DFT results

Crystal & Space group & Case & measured & Theory & Volume per atom [Å³/atom] \\
\hline
BaZrRhAl & F-43m, No. 216 & - & - & GGA-PBEsol & 20.3 \\
BaScB$_{2}$O$_{6}$ & R-3, No. 148 & - & - & r²SCAN & 13.1 \\
MgLaCuP$_{2}$ & P3m1, No. 156 & (11-20) biaxial strain, ε = -2.4% & - & GGA-PBEsol & 19.4 \\
In$_{2}$GaAsSb$_{2}$ & P-4m2, No. 115 & at p = 6 GPa & - & HISS & 27.6 \\
SrZrSi$_{2}$O$_{7}$ & C2, No. 5 & (001) biaxial strain, ε = +1% & unstrained SrZrSi2O7 (P21/c): volume = 13.28 Å³/atom (295 K, diffraction) & rigid-ion Morse (force field) & 13.2 \\
YZn$_{2}$Ge & P4/mmm, No. 123 & (001) biaxial strain, ε = +0.8% & - & HSE & 19.2 \\
Ti$_{3}$Pt$_{5}$ & P4/mmm, No. 123 & - & Ti3Pt5 (Ibam): volume = 15.21 Å³/atom (diffraction) & HSE & 15.5 \\
TlLaTe$_{2}$ & R3m, No. 160 & - & - & GGA-PBEsol & 36.6 \\
Sr2OTe & P4/nmm & - & - & GGA-PBEsol & 26.5 \\
Li$_{3}$Lu$_{3}$ZnAg$_{2}$ & P-6, No. 174 & - & - & HSE & 21.4 \\
elpasolite Cs$_{2}$KCuF$_{6}$ & - & (111) biaxial strain, ε = -2.4% & - & MACE-MPA-0 (machine-learned potential) & 18.4 \\
Sc$_{2}$Ga$_{2}$InN$_{5}$ & Immm, No. 71 & - & - & r²SCAN & 10.9 \\
ScNiC$_{2}$ & Amm2, No. 38 & - & - & TM & 10.5 \\
SrMgZn2Ge2 & P-3m1 & -0.8% biaxial strain in the (0001) plane & - & GGA-PBEsol & 20.0 \\
ScGa$_{3}$Al$_{2}$ & P-3m1, No. 164 & - & - & MS2 & 17.3 \\
Na$_{2}$Cu$_{2}$SnTe$_{4}$ & C2/m, No. 12 & - & - & MACE-MPA-0 (machine-learned potential) & 27.7 \\
VAu$_{2}$ & Cmcm, No. 63 & - & volume = 15.93 Å³/atom (diffraction) & GGA-PBEsol & 16.0 \\
Ba$_{4}$MgTe$_{5}$ & R-3m, No. 166 & - & - & PET-OMat-S (machine-learned potential) & 40.6 \\
WIn2SbO8 & Cmmm & - & - & GGA-PBEsol & 12.4 \\
Ra$_{2}$YMoO$_{6}$ & Fm-3m, No. 225 & (001) biaxial strain, ε = +1.5% & - & HSE & 15.3 \\
Ca$_{2}$ZnO$_{2}$ClBr & I4mm, No. 107 & - & - & vdW-DF-C09 & 17.0 \\
orthorhombic LaTaO$_{4}$ & - & - & volume = 13.63 Å³/atom (diffraction) & SevenNet-0 (machine-learned potential) & 14.1 \\
AgInSn & P6$_{3}$mc, No. 186 & - & - & PET-OMat-S (machine-learned potential) & 25.4 \\
PdAuIn$_{2}$ & Fm-3m, No. 225 & - & - & LDA & 17.7 \\